{"formula": "Ag2CuIn", "sg": "#156", "xc": "PBE", "theoretical band gap [eV]": 0.00}
{"formula": "TiCoPtRu", "sg": "#47", "xc": "PBEsol", "energy of formation [eV per atom]": -0.49}
{"formula": "ordered Ga0.5Al0.5As", "sg": "#216", "xc": "HSE06", "theoretical band gap [eV]": 1.50}
{"formula": "Au2C3I", "sg": "R-3m", "xc": "PBEsol", "volume [Å³ per atom]": 15.7}
{"formula": "TiMoN2", "sg": "#123", "xc": "HSE06", "theoretical band gap [eV]": 0.00}
{"formula": "rutile GeO2", "case": "at a pressure of 10 GPa", "xc": "r²SCAN+D3(BJ)-ATM", "static permittivity": 11.6, "experimental value": "GeO2 (P42/mnm) at ambient pressure: static permittivity 14.5 (single crystal, in the basal plane, infrared reflectance)"}
{"formula": "BaSrV2O6", "sg": "P63/mmc", "xc": "PBE+U", "net moment [μB per atom]": 0.00}
{"formula": "Ti4PdPt3Sn4", "sg": "P-43m", "xc": "PBEsol", "hole mass (harmonic mean over directions) [m_e]": 0.778}
{"formula": "KMoS2", "sg": "#2", "case": "under uniaxial strain of -1% in the [100] direction", "xc": "PBEsol", "remark": "doubtful", "hole mass (harmonic mean over directions) [m_e]": 2.293}
{"formula": "S", "sg": "#221", "case": "+1.5% uniaxial deformation along [111], cell otherwise fixed", "xc": "PBE", "remark": "doubtful: the k-mesh, or the interpolation on it, may be too coarse", "energy relative to the unstrained cell [meV/atom]": 0.286, "uniaxial stress, positive in tension [GPa]": 1.249}
{"formula": "TiGeSi", "sg": "#22", "case": "under uniaxial strain of +1.5% in the [001] direction", "xc": "PBEsol", "density of states within about 0.2 eV of the Fermi level [states/eV per atom]": 0.391}
{"formula": "RbThCuS3", "sg": "#63", "xc": "HSE06", "theoretical band gap [eV]": 3.03}
{"formula": "ordered Ta0.2Nb0.8N", "sg": "#166", "case": "at a pressure of 4 GPa", "xc": "r²SCAN+rVV10", "theoretical band gap [eV]": 0.00}
{"formula": "Ca2Cr2O5", "sg": "Pbam", "xc": "HSE06", "remark": "not the ground state", "net moment [μB per atom]": 0.67}
{"formula": "TaNbO5", "sg": "#6", "xc": "PBE", "energy of formation [eV per atom]": -2.77}
{"formula": "zinc-blende ZnTe", "xc": "PBE", "theoretical band gap [eV]": 1.11, "experimental value": "band gap 2.39 eV (2 K)"}
{"formula": "Pb2CGe", "sg": "#115", "case": "+1.5% shear, axes [001] and [100]", "xc": "PBE", "density of states within about 0.2 eV of the Fermi level [states/eV per atom]": 0.336, "energy relative to the unstrained cell [meV/atom]": 0.444, "shear stress [GPa]": 0.369}
{"formula": "Ni2MnIn", "sg": "#225", "case": "under biaxial strain of -2.4% in the (001) plane, other dimensions fixed", "xc": "optB86b-vdW", "density of states within about 0.2 eV of the Fermi level [states/eV per atom]": 0.672, "mean Fermi velocity [10⁵ m/s]": 4.527, "spin polarisation near the Fermi level [%]": -33.65, "largest spin moment on one atom [μB]": 3.427, "experimental value": "unstrained Ni2MnIn (Fm-3m): ordered moment 3.7 μB (for Mn, 15 K, XMCD)"}
{"formula": "ThGeO4", "sg": "#88", "case": "(001) biaxial strain, ε = -0.75%", "xc": "r2SCAN", "strain normal to the (001) plane [%]": 0.776}
{"formula": "ZnSiO3", "sg": "Ibam", "case": "+1.2% uniaxial strain along [001]", "xc": "HSE06@PBE", "theoretical smallest direct gap [eV]": 5.415}
{"formula": "Ni2AuSn", "sg": "#225", "xc": "AM05", "remark": "doubtful: it includes the strain energy of another functional's geometry", "energy of formation [eV per atom]": -0.12}
{"formula": "fcc Ti", "xc": "rSCAN", "volume [Å³ per atom]": 17.2, "experimental value": "Ti (P63/mmc): volume 17.66 Å³/atom (diffraction)"}
{"formula": "Zr4CdAlC2", "sg": "#187", "xc": "MACE-MPA-0 (machine-learned potential)", "energy of formation [eV per atom]": -0.64}
{"formula": "Mn2HfCrO6", "sg": "#25", "xc": "PBE+U", "volume [Å³ per atom]": 13.1}
{"formula": "rock-salt TiN", "sg": "#225", "case": "(001) biaxial strain, ε = +2.4%", "xc": "MEAM (force field)", "remark": "without LO-TO splitting", "top optical phonon [cm⁻¹]": 523}
{"formula": "ordered Sn0.5Si0.5O2", "sg": "#65", "case": "(001) biaxial strain, ε = -0.5%", "xc": "PBEsol", "energy relative to the unstrained cell [meV/atom]": 0.744, "mean in-plane stress, positive in tension [GPa]": -2.112}
{"formula": "HgZn3Se2Te2", "sg": "#156", "xc": "PET-OMAD-S (machine-learned potential)", "lowest optical phonon at the zone centre (negative if imaginary) [cm⁻¹]": 12.53}
{"formula": "MgLu2O4", "sg": "#139", "xc": "PBE", "remark": "doubtful; without LO-TO splitting", "top optical phonon [cm⁻¹]": 847}
{"formula": "RuOS", "sg": "Pmn21", "xc": "SevenNet-l3i5 (machine-learned potential)", "volume [Å³ per atom]": 13.2}
{"formula": "PbGe3", "sg": "P63mc", "case": "on the lattice of SnGe3", "xc": "r2SCAN", "density of states within about 0.2 eV of the Fermi level [states/eV per atom]": 0.112}
{"formula": "ordered Zr0.2Ti0.8N", "sg": "#87", "case": "(001) biaxial strain, ε = +2%", "xc": "rSCAN", "density of states within about 0.2 eV of the Fermi level [states/eV per atom]": 0.451}
{"formula": "tetragonal PbTiO3", "sg": "#99", "case": "under biaxial strain of -3.6% in the (110) plane, other dimensions fixed", "xc": "PBE", "remark": "doubtful", "mean electron mass [electron masses]": 0.82}